First-principles data

DFT-PBEsol run on Mg4ZnSe2Te3 (space group No. 8) finished: ΔEf = -0.85 eV per atom
SevenNet-0 (machine-learned potential) run on Sb3Se3O (space group No. 176) finished: ΔEf = -0.39 eV per atom
DFT-HSE06 run on FeCo3Si2 (space group C2/m) (remark: doubtful) finished: ΔEf = -0.51 eV per atom
DFT-r2SCAN run on NbCu8 (space group No. 139) finished: ΔEf = 0.14 eV per atom
OFR2 run on Pd5Ag2Sb (space group I4/mmm) (remark: doubtful: it includes the strain energy of another functional's geometry) finished: ΔEf = -0.23 eV per atom
DFT-r2SCAN run on ordered Sn0.5Ge2.5C (space group No. 25) finished: ΔEf = 0.43 eV per atom
DFT-PBEsol run on ordered Na0.75Li0.25Se (space group No. 38) finished: ΔEf = -0.71 eV per atom
DFT-HSE06 run on PdNiIn2Bi (space group No. 156) (remark: doubtful: it includes the strain energy of another functional's geometry) finished: ΔEf = -0.27 eV per atom
RPA@r2SCAN run on AgSbS2 (space group P4mm) finished: ΔEf = -0.25 eV per atom [measured: AgSbS2 (phase not stated): formation enthalpy = -0.267 eV/atom (298 K, EMF)]
MACE-MPA-0 (machine-learned potential) run on Cs2TaOI5 (space group I4mm) finished: ΔEf = -1.44 eV per atom
DFT-PBEsol run on WTaSiGe3 (space group No. 5) finished: ΔEf = -0.15 eV per atom
SCAN run on Ni5Al6 (space group No. 71) finished: ΔEf = -0.73 eV per atom
DFT (LDA) run on CdCN2 (space group No. 122) finished: ΔEf = -0.02 eV per atom
DFT-PBEsol run on GeSnC (space group No. 46) finished: ΔEf = 0.59 eV per atom
DFT-r2SCAN run on Re2Co2Pd2GaAl (space group No. 115) finished: ΔEf = 0.04 eV per atom
SevenNet-0 (machine-learned potential) run on VSnPtSe6 (space group No. 156) (remark: doubtful: it includes the strain energy of another functional's geometry) finished: ΔEf = -0.43 eV per atom
vdW-DF2 run on Nb2CSe2 (space group No. 166) (remark: doubtful: it includes the strain energy of another functional's geometry) finished: ΔEf = -0.71 eV per atom
DFT (LDA) run on TaS2 (space group No. 136) finished: ΔEf = -1.22 eV per atom [measured: TaS2 (P63/mmc): formation enthalpy = -354 kJ/mol (powder, Kubaschewski's thermochemical tables)]
DFT-PBEsol run on Rh3Ga (space group No. 225) finished: ΔEf = -0.14 eV per atom
DFT (LDA) run on W2Se3Te (space group P3m1) (remark: doubtful: it includes the strain energy of another functional's geometry) finished: ΔEf = -0.45 eV per atom
MACE-MPA-0 (machine-learned potential) run on PuSi2 (space group No. 191) (remark: not the ground state) finished: ΔEf = -0.56 eV per atom
DFT-r2SCAN run on Sc2Pd2Ge3 (space group No. 63) finished: ΔEf = -0.78 eV per atom
WC run on Pb2ZrTiO6 (space group P4/mmm) finished: ΔEf = -2.41 eV per atom
MACE-MPA-0 (machine-learned potential) run on Pb3CdSe4 (space group No. 139) finished: ΔEf = -0.54 eV per atom
SevenNet-l3i5 (machine-learned potential) run on Cs2InH5 (space group No. 123) finished: ΔEf = -0.04 eV per atom
RPA@r2SCAN run on Pd2CuIn (space group P4/mmm) finished: ΔEf = -0.48 eV per atom
mBEEF run on CeAuOS (space group No. 67) (remark: doubtful: it includes the strain energy of another functional's geometry) finished: ΔEf = -2.10 eV per atom
DFT-PBEsol run on Mo2GaC MAX phase (space group P63/mmc) finished: ΔEf = -0.20 eV per atom
DFT (LDA) run on TiGeSeTe3 (space group Cmc21) (remark: doubtful: it includes the strain energy of another functional's geometry) finished: ΔEf = -0.47 eV per atom
DFT-r2SCAN run on Ag2SbGaSe4 (space group No. 40) finished: ΔEf = -0.26 eV per atom
SevenNet-0 (machine-learned potential) run on LiTiHf2O6 (space group No. 87) finished: ΔEf = -2.71 eV per atom
DFT-PBEsol run on TiSiO4 (space group No. 65) finished: ΔEf = -2.93 eV per atom